When NaLaZrO4 in P4/nmm is calculated with DFT (PBEsol), the theoretical bandgap is 3.31 eV. Experiment gives unstrained Ti2S (Pnnm) a band gap of 0 eV (metallic, no gap). We ran hybrid DFT (HSE06) on Ti2S in P6_3/mmc (on the lattice of Hf2S) and found that its theoretical bandgap is 0.00 eV. We ran hybrid DFT (HSE06) on pyrochlore Lu2V2O7 (+2.4% uniaxial strain along [110], other dimensions held) (remark: doubtful) and found that its theoretical bandgap is 2.04 eV. Experiment gives SiO2 (α-quartz, P3121) a band gap of 8.9 eV. When silica (SiO2) in I-4 is calculated with DFT (r2SCAN), the theoretical bandgap is 6.43 eV. We ran HSEsol on Ca2ScSe3 in C2/m and found that its theoretical bandgap is 0.00 eV. When YAgO2 in P63/mmc (at 16 GPa) is calculated with SOGGA11-X, the theoretical bandgap is 6.17 eV. We ran hybrid DFT (HSE06) on bismuth oxysulfide (Bi2O2S) in P-3m1 (+2% biaxial strain in the (0001) plane, other dimensions held) and found that its theoretical bandgap is 2.34 eV. We ran TASK on ScInGa2N4 in Cm (on the lattice of ScInAl2N4) and found that its theoretical bandgap is 2.60 eV. When Pb5HgSe3Te3 in P3m1 is calculated with hybrid DFT (HSE06), the theoretical bandgap is 0.84 eV. Measurements on unstrained CdO (Fm-3m) find a band gap of 0.84 eV (100 K, thermoreflectance). We ran hybrid DFT (HSE06) on rocksalt cadmium oxide (-1.6% biaxial strain in the (001) plane) and found that its theoretical bandgap is 0.83 eV. We ran DD-PBE0 on Ba2LaTaO6 in R-3 and found that its theoretical bandgap is 5.72 eV. When HgZn2SeTe2 in Imm2 (-0.5% uniaxial strain along [010]) is calculated with HISS, the theoretical bandgap is 1.46 eV. We ran HISS on Ti2AgAl3 in Cmmm and found that its theoretical bandgap is 0.00 eV. When ZnSiPSb in I2_12_12_1 is calculated with DD-RSH-CAM, the theoretical bandgap is 1.00 eV. When Ni2CuGa in P4/mmm (+2.25% shear strain between [110] and [001]) is calculated with r2SCAN+SOC, the theoretical bandgap is 0.00 eV. When NaAlHfPbO6 in R3 is calculated with hybrid DFT (HSE06), the theoretical bandgap is 3.44 eV. When Ca2PtPd in P4/mmm is calculated with DFT (PBEsol), the theoretical bandgap is 0.00 eV. We ran evGW@r2SCAN on In2GaAl2Sb5 in I-4m2 and found that its theoretical bandgap is 1.18 eV. We ran DFT (r2SCAN) on Cu3AuN in Pm-3m and found that its theoretical bandgap is 0.00 eV. When YTiB4 in Immm is calculated with mBEEF, the theoretical bandgap is 0.00 eV. When CuGaC4N4 in P-43m (+0.75% uniaxial strain along [111]) is calculated with DD-RSH-CAM, the theoretical bandgap is 7.37 eV. When Sn2GeSi7 in Imm2 is calculated with hybrid DFT (HSE06), the theoretical bandgap is 0.62 eV. When Lu2Rh2Sb in Immm is calculated with DFT (PBEsol), the theoretical bandgap is 0.00 eV. We ran PBEsol+DMFT on W3Mo5 in P4/mmm and found that its theoretical bandgap is 0.00 eV. We ran hybrid DFT (HSE06) on Ca2WSeO8 in I-4 and found that its theoretical bandgap is 5.93 eV. When Ga2Al2BAs5 in R3m is calculated with DFT-LDA, the theoretical bandgap is 0.21 eV. We ran LDA (VWN) on MgZnSn in F-43m and found that its theoretical bandgap is 0.00 eV. When Au2Ag8InSb in C2/m (at 5 GPa) is calculated with r2SCAN+D3(BJ), the theoretical bandgap is 0.00 eV. When CdAg2I4 in I-42m is calculated with GFN1-xTB (tight binding), the theoretical bandgap is 2.74 eV. When Li3BN2 in P42/mnm (at 5 GPa) is calculated with DFT (r2SCAN), the theoretical bandgap is 4.12 eV. We ran HISS on KLiCu2Br4 in I222 and found that its theoretical bandgap is 4.04 eV. We ran HISS on Ti2CuAl3 in Cmmm and found that its theoretical bandgap is 0.00 eV.